Computed values

Within DFT (r2SCAN), the (001) surface of Pd5Se4 (P21/c) (10.8 Å film) is found to have a density of states within about 0.2 eV of the Fermi level of 0.415 states/eV per atom.
Within hybrid DFT (HSE06), the (001) surface of Nb2W2Mo3 (C2/m) (21.1 Å film) is found to have a density of states within about 0.2 eV of the Fermi level of 0.486 states/eV per atom.
The (11-20) surface of CoAuAgSn2 (P3m1) (8.7 Å film) was studied in DFT (r2SCAN), where its density of states within about 0.2 eV of the Fermi level equals 0.416 states/eV per atom, its spin polarisation near the Fermi level equals -2.84 % and its largest spin moment on one atom equals 1.861 μB.
A film, in (0001) orientation, of Pt2Au (about 14 Å thick ({111} on the underlying cubic axes), with Pd for the outermost Pt) was studied in hybrid DFT (HSE06), where its density of states within about 0.2 eV of the Fermi level equals 0.757 states/eV per atom.
Within DFT (r2SCAN), the (001) surface of MoCo8 (I4/mmm) (5.2 Å film) (remark: doubtful) is found to have a density of states within about 0.2 eV of the Fermi level of 0.811 states/eV per atom, a spin polarisation near the Fermi level of -14.78 % and a largest spin moment on one atom of 1.930 μB.
YTi2Al4 (I4/mmm) was studied in DFT-PBEsol, where its density of states within about 0.2 eV of the Fermi level equals 1.030 states/eV per atom, its shear modulus (Hill average) equals 65.45 GPa, its Young's modulus (Hill average) equals 161.3 GPa, its elastic constant C11 equals 172.7 GPa, its elastic constant C12 equals 79.89 GPa and its elastic constant C13 equals 62.34 GPa.
A (100) film of Ti5Sn (about 8 Å thick) was studied in DFT-PBEsol, where its density of states within about 0.2 eV of the Fermi level equals 1.410 states/eV per atom.
Within r²SCAN+rVV10, the (100) surface of NiAgCu2 (I4/mmm) (9.3 Å film) is found to have a density of states within about 0.2 eV of the Fermi level of 0.504 states/eV per atom.
Within DFT (r2SCAN), a film, in (100) orientation, of V2Al3 (about 9 Å thick ({310} on the underlying cubic axes)) is found to have a density of states within about 0.2 eV of the Fermi level of 0.698 states/eV per atom.
The (110) surface of Sc4FeGa3 (P4/mmm) (6.8 Å film) was studied in hybrid DFT (HSE06), where its density of states within about 0.2 eV of the Fermi level equals 0.441 states/eV per atom, its spin polarisation near the Fermi level equals -8.31 % and its largest spin moment on one atom equals 3.252 μB.
Within hybrid DFT (HSE06), the (100) surface of IrCu8 (I4/mmm) (7.6 Å film) is found to have a density of states within about 0.2 eV of the Fermi level of 0.204 states/eV per atom.
Within DFT-PBEsol, CaPt6B2 (P6/mmm) is found to have a density of states within about 0.2 eV of the Fermi level of 0.300 states/eV per atom, a shear modulus (Hill average) of 43.79 GPa, a Young's modulus (Hill average) of 121.8 GPa, an elastic constant C11 of 277.3 GPa, an elastic constant C12 of 144.7 GPa and an elastic constant C13 of 105.9 GPa.
Within DFT-PBEsol, the (100) surface of WRuO4 (Cmmm) (6.8 Å film) is found to have a density of states within about 0.2 eV of the Fermi level of 0.680 states/eV per atom.
The (110) surface of La5SnTe4 (I4/m) (14.4 Å film) was studied in hybrid DFT (HSE06), where its density of states within about 0.2 eV of the Fermi level equals 0.462 states/eV per atom.
The (010) surface of Sr2Cu (C2/m) (8.6 Å film) was studied in r²SCAN+D3(BJ)-ATM, where its density of states within about 0.2 eV of the Fermi level equals 0.910 states/eV per atom.
A 2D form of ZrSnSe4 (P2/m) (1 layer) was studied in rev-vdW-DF2, where its density of states within about 0.2 eV of the Fermi level equals 0.217 states/eV per atom.
A 2D form of SnAsSe3 (P63mc) (3 layers) was studied in rev-vdW-DF2, where its density of states within about 0.2 eV of the Fermi level equals 0.517 states/eV per atom.
Within HISS+SOC, the (101) surface of BaRh2B2 (I4/mmm) (7.3 Å film) (remark: doubtful) is found to have a density of states within about 0.2 eV of the Fermi level of 0.267 states/eV per atom.
The (001) surface of Ta3Mo (Imma) (9.2 Å film) was studied in BEEF-vdW (remark: doubtful), where its density of states within about 0.2 eV of the Fermi level equals 1.168 states/eV per atom.
Within DFT-PBEsol, the (0001) surface of Pd3Se2 (R32) (13.0 Å film) is found to have a density of states within about 0.2 eV of the Fermi level of 0.670 states/eV per atom.
The (101) surface of RhPtCu4 (P4/mmm) (10.5 Å film) was studied in AM05, where its density of states within about 0.2 eV of the Fermi level equals 0.783 states/eV per atom.
Pd4AuCu (P4/mmm) was studied in r²SCAN+SOC, where its density of states within about 0.2 eV of the Fermi level equals 1.182 states/eV per atom.
The (110) surface of Fe2Co (I4/mmm) (9.9 Å film) was studied in r²SCAN+rVV10, where its density of states within about 0.2 eV of the Fermi level equals 0.523 states/eV per atom, its spin polarisation near the Fermi level equals -53.38 % and its largest spin moment on one atom equals 3.082 μB.
Within hybrid DFT (HSE06), the (111) surface of Ti3Sb (Pm-3m) (4.7 Å film) is found to have a density of states within about 0.2 eV of the Fermi level of 0.778 states/eV per atom.
bcc iron (Im-3m) was studied in hybrid DFT (HSE06), where its density of states within about 0.2 eV of the Fermi level equals 0.483 states/eV per atom, its spin polarisation near the Fermi level equals -62.53 % and its largest spin moment on one atom equals 2.936 μB. In experiments on it, the ordered moment is 2.2 μB (for Fe, neutron scattering).
Within DFT (r2SCAN), Mn2CrGeN (I4/mcm) is found to have a density of states within about 0.2 eV of the Fermi level of 0.651 states/eV per atom, a spin polarisation near the Fermi level of 22.90 % and a largest spin moment on one atom of 2.781 μB.
Within DFT-PBEsol, the (11-20) surface of Ti4GaAlN2 (P-6m2) (5.9 Å film) is found to have a density of states within about 0.2 eV of the Fermi level of 0.683 states/eV per atom.
Within DFT (LDA), the (100) surface of SrLa2Sn2 (P4/mbm) (4.5 Å film) is found to have a density of states within about 0.2 eV of the Fermi level of 1.191 states/eV per atom.
Within DFT-PBEsol, the (111) surface of Cs2TaI6 (Fm-3m) (6.6 Å film) is found to have a density of states within about 0.2 eV of the Fermi level of 1.068 states/eV per atom.
The (110) surface of Au4Ag3Al (P4/mmm) (4.2 Å film) was studied in DFT (r2SCAN) (remark: doubtful), where its density of states within about 0.2 eV of the Fermi level equals 0.348 states/eV per atom.
Within DFT-PBEsol, a film, in (100) orientation, of Fe3Ir8 (about 8 Å thick ({510} on the underlying cubic axes), with Rh for the outermost Ir) is found to have a density of states within about 0.2 eV of the Fermi level of 1.298 states/eV per atom, a spin polarisation near the Fermi level of -1.68 % and a largest spin moment on one atom of 2.733 μB.
Within hybrid DFT (HSE06), the (110) surface of Nb5Pd4Au (P4/mmm) (5.9 Å film) is found to have a density of states within about 0.2 eV of the Fermi level of 0.619 states/eV per atom.